Computed values

PBEsol predicts that LiLu4AlSe8 in F-43m, cubic has a volume per atom of 25.3 Å³/atom.
PBE gives PtNiAl in P3m1, trigonal a volume per atom of 13.8 Å³/atom.
PBEsol gives HfTiCN in R3m, rhombohedral a volume per atom of 10.7 Å³/atom.
PBE gives InNaO in P4/mmm, tetragonal a volume per atom of 17.6 Å³/atom.
PET-OMat-S+D3(BJ) (machine-learned potential) gives boron phosphide in R-3m, rhombohedral a volume per atom of 11.5 Å³/atom. Experiment gives BP (F-43m) a volume of 11.68 Å³/atom (diffraction).
LDA predicts that 3R graphite (carbon) (starting from R-3m structure 1) has a volume per atom of 8.6 Å³/atom. In the lab, it shows a volume of 8.74 Å³/atom (diffraction).
LDA gives In5AlN6 in P-4m2 (+1.5% biaxial strain in the (001) plane) a volume per atom of 14.5 Å³/atom.
PBE predicts that CuBiTe2 in R3m has a volume per atom of 33.6 Å³/atom.
PET-OMat-S (machine-learned potential) gives La2GaAl2As in Imm2 (+0.8% biaxial strain in the (001) plane) a volume per atom of 24.2 Å³/atom.
PBE+D3(BJ) gives SnSSe in Cm, monoclinic (biaxial ε∥ = -0.8%, (001) plane) a volume per atom of 23.9 Å³/atom.
optB88-vdW gives Mg2Zn3O5 in Imm2, orthorhombic a volume per atom of 12.2 Å³/atom.
GFN1-xTB (tight binding) predicts that brookite titanium dioxide in Pbca, orthorhombic (uniaxial strain ∥ [010]: -1.5%) has a volume per atom of 9.5 Å³/atom. In the lab, unstrained TiO2 (Pbca) shows a volume of 10.72 Å³/atom (diffraction).
PBEsol predicts that MgMnCo2Ag2 in P21/m (-1.5% uniaxial strain along [001]) has a volume per atom of 13.8 Å³/atom.
r²SCAN predicts that Mn6CuAlC2 in P4/mmm, tetragonal (remark: doubtful) has a volume per atom of 12.3 Å³/atom.
PBEsol gives Sc6CdB2Sb in P4/mmm, tetragonal (uniaxial strain ∥ [001]: +3.6%) a volume per atom of 20.2 Å³/atom.
GFN1-xTB (tight binding) gives AlB5N3As3 in C2 a volume per atom of 14.4 Å³/atom.